Simulation summary

Task: estimate the r²SCAN result for iodargyrite (AgI).
Answer: volume 36 Å³ per atom
In the lab, it shows a volume of 34.03 Å³/atom (diffraction).

Task: estimate the r²SCAN result for the yttrium germanide Y3Ge7 in C2/m.
Answer: volume 21 Å³ per atom

Task: estimate the r²SCAN result for RhTl3 intermetallic in P42/mnm.
Answer: volume 25 Å³ per atom

Q: What does r²SCAN give for the sodium carbide NaC6 in R-3m?
A: The volume is 10 Å³ per atom.

Task: estimate the r²SCAN result for ordered Zr0.5Ti0.5O2 in C2.
Answer: volume 13 Å³ per atom

Task: estimate the r2SCAN+rVV10 result for NbVTe2Cl6O2F8 in Cm.
Answer: volume 18 Å³ per atom

Q: What does r2SCAN+rVV10 give for the lead indium telluride Pb5InTe4 in I4/mmm?
A: The volume is 33 Å³ per atom.

Q: What does r²SCAN give for PtAl4 intermetallic in Cmmm?
A: The volume is 17 Å³ per atom.

Q: What does r2SCAN+rVV10 give for Ge2SbAsSe2 in P3m1?
A: The volume is 25 Å³ per atom.

Task: estimate the r²SCAN result for the scandium rhenium germanide Sc3Re2Ge3 in P63/mcm.
Answer: volume 17 Å³ per atom

Task: estimate the r²SCAN result for the neodymium thorium arsenide NdTh2As4 in I-42d.
Answer: volume 25 Å³ per atom

Task: estimate the r²SCAN result for the titanium vanadium carbide Ti4VC4 in I4/m.
Answer: volume 11 Å³ per atom

Task: estimate the r²SCAN result for LiAg2SbSeS3 in Pmn21.
Answer: volume 24 Å³ per atom

Q: What does r²SCAN give for ZnMnSe2 in I-42d?
A: The volume is 24 Å³ per atom.

Task: estimate the r²SCAN result for InSb2 in P-3m1.
Answer: volume 29 Å³ per atom

Q: What does r²SCAN give for the yttrium aluminum boride Y3AlB in Pm-3m?
A: The volume is 25 Å³ per atom.